DFT results

formula & symmetry & system & functional & remark & result & experiment \\
\hline
Na4Se3S & P3m1, #156 & - & GGA-PBEsol & doubtful & harmonic mean of the directional hole effective masses 0.548 mₑ & - \\
perovskite GaYO3 & Pnma, #62 & point defect Hf_Y, on 1 of 8 sublattice sites & r²SCAN & - & theoretical maximum bandgap in the neighbourhood of the Fermi energy 4.471 eV; theoretical energy separation between the highest filled and lowest empty states 0.000 eV & - \\
Al3IrMg2(10-10) slab & P63/mmc, #194 & thickness t = 4.5 Å & r2SCAN+D3(BJ)-ATM & - & workfunction 3.88 eV & - \\
orthorhombic CaTiO3 & Pnma & - & rigid-ion Morse (force field) & - & V/N 11.2 Å³ per atom & volume = 11.18 Å³/atom (diffraction) \\
calcium titanate-type Al2MgO4 & - & point defect Se_Al, on 1 of 12 sublattice sites & HSE & - & unit-cell parameter a 2.810 Å; b 9.234 Å; unit-cell parameter c 9.524 Å; mean dopant-site bond length (CN = 6) 2.198 Å; per-atom volume change ΔV/V_0 3.991 % & - \\
γ-Y2Si2O7 & - & point defect In_Si, on 1 of 8 sublattice sites & GGA-PBEsol & - & substitutional energy 7.54 eV & - \\
Pt3SrP & C2/m, #12 & point defect Ba_Sr, on 1 of 6 sublattice sites & HSE & doubtful: the cells may differ in a second way, such as a distortion that only some of them made, so their differences needn't come from the stated change & DOS within ~0.4 eV of E_F 0.237 states/eV per atom & - \\
SrMnNiAs2 & I-4m2 & Co substituting for Mn, 1 in 5 & MACE-MPA-0 (machine-learned potential) & - & substitutional energy 0.09 eV & - \\
CaSr2BaTe4 & P2/m, #10 & - & SG4 & - & theoretical maximum bandgap in the neighbourhood of the Fermi energy 1.394 eV; theoretical energy separation between the highest filled and lowest empty states 1.394 eV & - \\
InFe7CN & F-43m, #216 & - & GGA-PBEsol & - & bulk elastic modulus 242 GPa & - \\
InCu2Ca5 & Fmmm, #69 & - & HSE & - & DOS within ~0.4 eV of E_F 0.510 states/eV per atom & - \\
MnNaSi2O6 clinopyroxene(1 1 0) slab & - & thickness t = 12.6 Å & r²SCAN & - & largest atomic spin magnetic moment 3.443 μ_B & - \\
Sr2AgGeSi2 & Fmmm & Al substituting for Si, 1 in 8 & HSE & - & substitutional energy 0.39 eV & - \\
Sn4AuIr(1 0 1) slab & P4/mmm, #123 & thickness t = 3.8 Å & HSE & doubtful: it includes the strain energy of another functional's geometry & E_surf 0.65 J/m^2 & - \\
Sn2GeSi(1 1 0) slab & I-42d, #122 & 4.3-Å-thick slab passivated with hydrogen & rev-vdW-DF2 & - & ionisation energy 5.04 eV & - \\
PtLa4SeS2 & P2/m, #10 & - & mBEEF & - & DOS within ~0.4 eV of E_F 0.698 states/eV per atom & - \\
HfSn2S6 & P-3m1 & As substituting for S (site 1 of 3), 1 in 24 & r2SCAN+rVV10 & doubtful: the moment doesn't fit the electron count, so bands are partly filled on this k-mesh & net spin magnetization integrated over the cell 0.778 μ_B; largest atomic spin magnetic moment 0.221 μ_B & - \\
Al2CuRu3(10-10) slab & P-3m1, #164 & thickness t = 10.9 Å & r²SCAN & - & DOS within ~0.2 eV of E_F 0.793 states/eV per atom & - \\
Sn3Nb4Ca4Ge & Amm2, #38 & - & HSE & doubtful: it includes the strain energy of another functional's geometry & CaNbGe–CaNbSn mixing energy (I4/mmm endmembers as reference) 4.790 meV atom⁻¹ & - \\
KRb2TeH & P4/mmm, #123 & neutral point defect V_Te, vs. pure elements, 40 atoms/cell & LDA & doubtful: it includes the strain energy of another functional's geometry & defect formation energy 3.85 eV & - \\
HfNiAs2(0 0 1) slab & Pnma, #62 & thickness t = 19.4 Å & r2SCAN+rVV10 & - & E_surf 1.58 J/m^2 & - \\
Bi2Sb2STe5 & Cm, #8 & - & r2SCAN+D3(BJ) & - & m_e* 0.13 mₑ & - \\
Bi2In8Au & - & (100) surface slab, ~8 Å thick, indexed on the ordered crystal's axes, outermost In replaced by Sn & LDA & doubtful & DOS within ~0.2 eV of E_F 0.696 states/eV per atom & - \\
MoW2Ta2 & R-3m, #166 & - & MACE-MPA-0 (machine-learned potential) & without LO-TO splitting & highest optical phonon frequency at Γ 215 cm-1 & - \\